DFT results

## Bi2O2Se (bismuth oxyselenide) (space group I4/mmm), -1.5% uniaxial strain along [001]
PET-OMat-S (machine-learned potential) results
mean atomic volume: 18.9 Å³ per atom
experiment: unstrained Bi2O2Se (I4/mmm): volume = 18.49 Å³/atom (diffraction)

## Mo2WVS8 (space group P-6m2), on the lattice of TaWMo2S8
LDA results
net magnetization: 0.03 μB/atom

## Au3CdNiSe4 (space group P-43m)
SevenNet-0 (machine-learned potential) results
enthalpy of formation: -0.05 eV/atom

## MgSiO3 (space group Cm)
HSE06@PBE results
calculated minimum direct band gap: 3.612 eV
experiment: MgSiO3 (enstatite, Pbca): band gap = 8.8 eV (300 K, normal-incidence specular reflectance)

## Ga3In4P6As (space group Cm), +3.38% shear strain between [010] and [100]
PET-OMat-S (machine-learned potential) results
total energy per atom referenced to zero strain: 3.970 meV per atom
τ_shear: 1.555 GPa

## HgZnSeTe (space group R3m)
PBE results
bulk modulus B: 41 GPa

## Ge2As2Te5 (space group P-3m1), -1.2% biaxial strain in the (0001) plane
r2SCAN+rVV10 results
effective mass of electrons: 0.07 mₑ

## Mo2W2Se7Te (space group P3m1)
GFN1-xTB (tight binding) results
remark: doubtful: it relaxed to a cell whose proportions differ from the given one's by over 8%
C13: 13.71 GPa
C33: 93.32 GPa
C44: 13.33 GPa
νH: 0.238

## NiMn (space group Amm2), +3% uniaxial strain along [010]
optB88-vdW results
mean atomic volume: 11.3 Å³ per atom
experiment: unstrained NiMn (P4/mmm): volume = 11.89 Å³/atom (diffraction)

## GaInCu2Se4 (space group I-42m), +2.25% uniaxial strain along [001], other dimensions held
SevenNet-l3i5 (machine-learned potential) results
total energy per atom referenced to zero strain: 2.776 meV per atom
uniaxial stress (+ tensile, − compressive): 1.651 GPa

## GaAs (gallium monoarsenide) (space group P63/mmc)
PBE+D3(BJ) results
DOS at EF: 0.406 states/eV per atom

## GaScBa2O4F2 (space group I4/mmm)
mBJ results
remark: doubtful
harmonic mean of the directional hole effective masses: 1.299 mₑ

## SnCeSr2O6 (space group P4/mmm), at 9 GPa
PBEsol results
mean atomic volume: 14.2 Å³ per atom

## CuAu-ordered Ga0.5Al0.5N
WC results
mean atomic volume: 11.0 Å³ per atom

## AlGaIn6N8 (space group Pm), at 6 GPa
PBE results
cell length a: 5.936 Å
unit-cell edge length b: 3.427 Å
lattice constant c: 11.20 Å
crystal density: 6.542 g/cc
mean distance to the closest neighbouring atom: 2.052 Å
shortest center-to-vertex distance in the Ga coordination polyhedron: 1.922 Å

## ordered In0.8Ga0.2P (space group Imm2), +1.5% uniaxial strain along [001]
PBEsol results
mean atomic volume: 24.4 Å³ per atom